Computed values

Crystal	Space group	Case	Method	Calculated E_g [eV]	measured
CsCl-type RhIn	-	(001) in-plane biaxial strain of +1.5%	hybrid DFT (HSE06)	0.00	-
Ga6PAs5	C2	+3% uniaxial strain along [100], other dimensions held	hybrid DFT (HSE06)	1.16	-
K3Ag3SbAs	R3m	at 6 GPa	HISS	1.55	-
litharge (PbO)	-	+4.5% shear deformation between [100] and [001]	HISS	2.15	unstrained PbO (litharge (α, tetragonal), P4/nmm): band gap = 1.9 eV
Nb3GaN	Cmcm	+1.6% biaxial strain in the (001) plane, other dimensions held	hybrid DFT (HSE06)	0.00	-
orthorhombic BaNiSn₂	Cmcm, orthorhombic	-	vdW-DF3-opt2	0.00	-
Sn3GeO8	Immm	-0.8% biaxial strain in the (001) plane	hybrid DFT (HSE06)	3.17	-
C4H6Cl10Ge4	P-1	-0.5% uniaxial strain along [010]	HSE06+D3	5.35	-
trigonal Hf₄ZrS₆Se₄	P3m1, trigonal	0.5 GPa	DFT (r2SCAN)	0.84	-
monoclinic AgNiI₄	C2, monoclinic	-	HLE16	0.21	-
WV2O6	C2	no spin	DFT (LDA)	0.00	-
orthorhombic AgTeS₂	Pmn2₁, orthorhombic	(010) in-plane biaxial strain of +2%	HISS+SOC	0.00	-
cubic Ca₃MgO	Pm3̄m, cubic	-	hybrid DFT (HSE06)	0.00	-
Fe2Te	Cmcm	on the lattice of Ni2Te	hybrid DFT (HSE06)	0.00	-
tetragonal V₈W	I4/mmm, tetragonal	-	DFT (PBEsol)	0.00	-
tetragonal Ta₂Ag₉Ni	P4/mmm, tetragonal	at the lattice parameters of Ta₂Pt₉Ni	DFT (r2SCAN)	0.00	-
tetragonal Zr₆C₂O	P4₂/mnm, tetragonal	-	DFT (LDA)	0.00	-
monoclinic Ag₄Cd₂SnGeS₈	Pm, monoclinic	-	hybrid DFT (HSE06)	1.61	-
cubic Pb₂AlBiO₆	Fm3̄m, cubic	at the lattice parameters of Ba₂AlBiO₆	DFT (PBEsol)	0.00	-
tetragonal Au₄Cu₃Li	I4/mmm, tetragonal	-	hybrid DFT (HSE06)	0.00	-
monoclinic GaInAl₂N₄	C2/m, monoclinic	+1.5% uniaxial strain parallel to [001]	CAM-B3LYP	6.35	-
cubic Sr₂FeNbO₆	Fm3̄m, cubic	-	DFT (r2SCAN)	0.86	band gap = 2.06 eV (cubic double perovskite)
triclinic C₂₈H₁₈N₆	P1̄, triclinic	-	ωB97X	4.69	-
cubic NiAu	Pm3̄m, cubic	-	BEEF-vdW	0.00	-
Rb2TiWN4	I-4	-	DFT (PBEsol)	1.75	-
cubic GaSb	F4̄3m, cubic	at the lattice parameters of InSb	hybrid DFT (HSE06)	0.00	unstrained GaSb (zinc blende, F-43m): band gap = 0.81 eV (0 K, temperature-dependent photoluminescence)
tetragonal Fe₇InCN	P4/nmm, tetragonal	-	SCAN+rVV10	0.00	-
C6H10N2O4	Ibam	at 2 GPa	DD-r2SCANH	3.49	-
La6In2AlGe	F222	-	HSE12	0.00	-
orthorhombic AlS	Cmcm, orthorhombic	at the lattice parameters of GaS	HSE06+D3(BJ)	1.96	-
triclinic ordered SiS₁.₅Se₀.₅	P1, triclinic	ordered Cm structure	RS-DDH	4.45	-
YZnPTe	R-3m	-	r2SCAN+D3(BJ)	0.19	-